compound	space group	system	method	remark	work function [eV]	experiment
TiAlAs	Fdd2	(010) surface, 8.9 Å film	r²SCAN+rVV10	-	3.87	-
CoAgCu2(11-20) surface	P-6m2, hexagonal	d_slab = 3.9 Å	DFT (PBEsol)	-	4.53	-
TiAu2	-	(001) film, about 13 Å thick	WC	-	5.25	-
HfTaN2(11-20) surface	P-6m2, hexagonal	d_slab = 6.1 Å	DFT (PBE)	-	4.02	-
SrSi2	P4332	(001) surface, 6.5 Å film	r²SCAN+D4	-	3.42	-
FeB-type lanthanum monosilicide(010) surface	Pnma, orthorhombic	d_slab = 5.9 Å	DFT (PBEsol)	-	3.07	-
ZrTiN2(100) surface	Pmmn, orthorhombic	d_slab = 4.6 Å	revPBE	-	2.70	-
CoSBr	Pmmn, orthorhombic	sheet, 2-layer-thick film	vdW-DF-cx	-	5.78	-
PbSi5	P3m1	(11-20) surface, 6.0 Å film	DFT (PBEsol)	-	4.72	-
PtPdSi2(010) surface	Pmc21, orthorhombic	d_slab = 6.0 Å	DFT (r2SCAN)	-	4.90	-
NbWMo2(010) surface	Cmmm, orthorhombic	d_slab = 9.0 Å	DFT (PBEsol)	-	4.68	-
Ti2SiGe	C2/m	(010) surface, 5.4 Å film	revPBE	-	3.93	-
NbWS2Te2	Cm	sheet, 2 layers	DFT (LDA)	doubtful	5.09	-
Hf4TiC5(100) surface	C2/m, monoclinic	d_slab = 4.6 Å	DFT (PBEsol)	-	4.00	-
Au2Cu3(001) surface	C2/m, monoclinic	d_slab = 5.6 Å	PW91	-	4.47	-
molybdenum (Mo)	-	(110) surface plane, d_slab = 8.9 Å	DFT (PBEsol)	-	4.72	work function 4.95 eV ((110) face)